We ran r2SCAN meta-GGA on orthorhombic GaPdLa [Pnma, no. 62] and found that its elastic shear modulus is 23 GPa and its tensile modulus is 63 GPa.

We ran r2SCAN+rVV10 on the (001) surface of tetragonal NbAcO$_4$ [I4$_1$/a, no. 88] and found that its semilocal EA is 2.17 eV and its semilocal ionisation potential IP = E$_{vac}$ − E$_V$ is 7.11 eV.

We ran r2SCAN meta-GGA on the (101) surface of Cu2ZnSiSeS3 [Pc] and found that its surface energy σ is 0.5 J m⁻².

We ran r2SCAN+rVV10 on trigonal SnTi$_2$O$_6$ [P$\bar{3}$1m, no. 162] and found that its formation energy from the elements is -2.9 eV per atom.

When the (111) surface of cubic Rh$_7$Zr$_4$Ge$_6$ [Im$\bar{3}$m, no. 229] is calculated with RPBE, the adsorption energy of intact N$_2$ (RPBE) is -0.34 eV.

We ran r2SCAN meta-GGA on Ho2TeS2 [Immm] (remark: without LO-TO splitting) and found that its ω$_{max}$(Γ) is 311 cm-1.

When triclinic ZnCu$_2$SiSe$_2$S$_2$ [P1, no. 1] is calculated with an optimally tuned hybrid (PBE-based), the short-range HFX fraction α$_{SR}$ (tuned) is 25.3 % and the spread of the WF selected for tuning is 4.03 Å².

When rhombohedral Ir$_{13}$Fe$_4$Nd$_2$ [R3m, no. 160] is calculated with r2SCAN meta-GGA (remark: 4f moments left out), the magnetization M is 0.0 μB/atom.

When Cu2Ga2SeS3 [C2] is calculated with r2SCAN meta-GGA (remark: no self-trapped carrier was found), the hole self-trapping energy is 0.00 eV.

When tetragonal Pb$_2$BrClF$_2$ [P4/nmm, no. 129] is calculated with r2SCAN+rVV10, the elastic shear modulus is 21 GPa and the tensile modulus is 56 GPa.

When Cs2KAuGe4 [Pmmn] is calculated with r2SCAN meta-GGA, the V/N is 35 Å³/atom.

We ran OFR2 on Co4GaGe3 [R3] (remark: the magnetic order is undecided) and found that its maximum magnetic moment on an individual atom is 0.37 Bohr magnetons, its μ_0M_s is 0.15 T, its Fermi-level spin polarization magnitude is 76 % and its energy gain of the FM state over the most stable alternative spin configuration is 1 meV per magnetic atom.

When the (20$\bar{1}$) surface of monoclinic Ga$_5$Rh$_2$ [C2/c, no. 15] is calculated with RPBE, the hydrogen adsorption energy calculated with the RPBE functional is -0.021 eV, the *CO adsorption energy ΔE from RPBE is -1.27 eV and the RPBE ΔΔE_ads (H − CO) is 1.25 eV.

When hexagonal GaCoU [P$\bar{6}$2m, no. 189] is calculated with r2SCAN meta-GGA, the magnetization M is 0.5 μB/atom. When GaCoU (P-62m) is measured, the saturation moment per atom is 0.2167 μB (spontaneous magnetization).

When the (20$\bar{2}$1) surface of hexagonal Sc$_3$GeN$_2$ [P6$_3$/mmc, no. 194] is calculated with r2SCAN meta-GGA, the surface energy σ is 1.5 J m⁻².

When the (100) surface of cubic Ti$_3$ScC$_4$ [Pm$\bar{3}$m, no. 221] is calculated with r2SCAN meta-GGA, the surface energy σ is 1.7 J m⁻².

When tetragonal AlGa$_3$P$_4$ [I$\bar{4}$2m, no. 121] is calculated with a search for surface states (r2SCAN) (remark: may differ on a face or cut of like energy), the calculated energy depth to which empty surface states extend into the bandgap is 0.48 eV, the calculated energy by which filled surface states extend into the bandgap is 0.00 eV and the calculated energy range of the band gap covered by surface states is 0.48 eV.

We ran r2SCAN meta-GGA on cubic PbGe$_7$ [P$\bar{4}$3m, no. 215] and found that its density is 5.96 g/cc, its ΔE vs. competing phases is 108 meV atom⁻¹, its atomisation energy per atom is 3.64 eV per atom and its DOS at E$_F$ is 0.02 per eV per atom.

We ran HSE06 hybrid DFT on trigonal AuLaI [P$\bar{3}$m1, no. 164] and found that its calculated band gap E$_g$ is 0.0 eV.

When a Ga atom occupying a Si lattice site in wurtzite silicon carbide is calculated with the study of a defect (r2SCAN, against HSE06's band edges), the ΔH$_f$ of the defect at E$_F$ = E$_{VBM}$ + E$_g$/2 in its most favorable growth limit is 1.11 eV.

We ran a search for surface states (r2SCAN) on YVO4 [I41/amd] and found that its calculated energy depth to which empty surface states extend into the bandgap is 0.00 eV, its calculated energy by which filled surface states extend into the bandgap is 0.36 eV and its calculated energy range of the band gap covered by surface states is 0.36 eV.

When monoclinic CoCu$_2$O$_5$ [C2/c, no. 15] (species: O2, start: crystal) is calculated with r2SCAN meta-GGA (remark: the crystal is unstable), the reaction energy for O$_2$ evolution is -1.56 eV per molecule.

We ran r2SCAN+rVV10 on rhombohedral KBS$_2$ (potassium metathioborate) [R$\bar{3}$c, no. 167] and found that its crystal elongation from the Wulff construction is 1, its flatness of the crystal's equilibrium form is 1.43, its Wulff area fraction of the main facet family is 52 %, its area-weighted mean surface energy from the Wulff construction is 0.315 J m⁻², its formation energy at a particle size of 5 nm is -0.953 eV per atom and its sphericity (Wulff construction) is 0.91.

We ran r2SCAN meta-GGA on orthorhombic Ru$_2$MgP [Cmcm, no. 63] and found that its magnetization M is 0.0 μB/atom.

We ran r2SCAN meta-GGA on tetragonal Re$_5$MoTi$_4$ [P4/mmm, no. 123] and found that its compression modulus is 257 GPa.

When the (10$\bar{1}$0) surface of hexagonal Nb$_3$Al (triniobium aluminide) [P6$_3$/mmc, no. 194] is calculated with r2SCAN meta-GGA, the surface energy σ is 1.8 J m⁻².

When hexagonal AlLaCa [P6$_3$/mmc, no. 194] is calculated with r2SCAN meta-GGA, the elastic shear modulus is 29 GPa and the tensile modulus is 69 GPa.

When orthorhombic Al$_2$Sr$_2$O$_5$ [Ima2, no. 46] is calculated with r2SCAN+rVV10, the magnetization M is 0.0 μB/atom.

When the (151) surface of orthorhombic GaTiSi [Cmcm, no. 63] is calculated with r2SCAN meta-GGA, the surface energy σ is 1.4 J m⁻².

We ran r2SCAN+rVV10 on the (101) surface of triclinic WCd$_8$Hg$_3$Te$_{12}$ [P1, no. 1] (remark: perhaps lowered by a distortion) and found that its surface energy σ is 0.3 J m⁻².

When MAX-phase AlTi$_2$N is calculated with OFR2, the V/N is 13 Å³/atom.

When orthorhombic Bi$_3$Ca$_2$Ba$_2$ [Fdd2, no. 43] is calculated with r2SCAN+rVV10, the V/N is 37 Å³/atom.